1. CdSe2Te2Zn3 [Pm], +1.2% biaxial strain in the (001) plane: PBEsol mean electron mass 0.07 electron masses
2. SSeW, nanosheet, +4% uniaxial strain along a shortest lattice vector, other dimensions held: HSE06@PBE computed smallest direct gap 1.853 eV
3. Ba2HfO6Pb [P4/mmm]: PBEsol mean electron mass 0.19 electron masses
4. paraelectric strontium bismuth tantalum oxide [I4/mmm], -1% biaxial strain in the (001) plane: r2SCAN hole mass (harmonic mean over directions) 1.665 m_e, energy relative to the unstrained cell 3.228 meV/atom, mean in-plane stress, positive in tension -3.682 GPa
5. FePtNi6 [P4/mmm]: SevenNet-0 (machine-learned potential) volume 11.5 Å³ per atom
6. CdPbSc4 [P-6m2]: SevenNet-0 (machine-learned potential) elastic constant C44 8.46 GPa
7. brookite titanium(IV) oxide [Pbca], +1.6% biaxial strain in the (010) plane: PBE+U mean electron mass 1.38 electron masses [experiment: unstrained TiO2 (anatase, I41/amd): electron mass 1 m_e (smallest effective mass, slightly oxygen-deficient)]
8. hafnium germanate [Cmmm]: SevenNet-0 (machine-learned potential) volume 11.2 Å³ per atom [experiment: HfGeO4 (I41/a): volume 10.34 Å³/atom (diffraction)]
9. AlGa3N4 [Pm], -1% biaxial strain in the (001) plane: PBEsol energy relative to the unstrained cell 2.787 meV/atom, mean in-plane stress, positive in tension -3.948 GPa
10. W2Nb2Se7Te [Pm], +1.5% biaxial strain in the (001) plane: r2SCAN+D3(BJ) volume 22.4 Å³ per atom
11. 2H-WTe2 [P63/mmc]: GW (G0W0 from LDA) computed smallest direct gap 1.369 eV
12. CdLi2P2Zn [R3m], -4.5% uniaxial strain along [1-100], other dimensions held: HSE06@PBE computed smallest direct gap 1.651 eV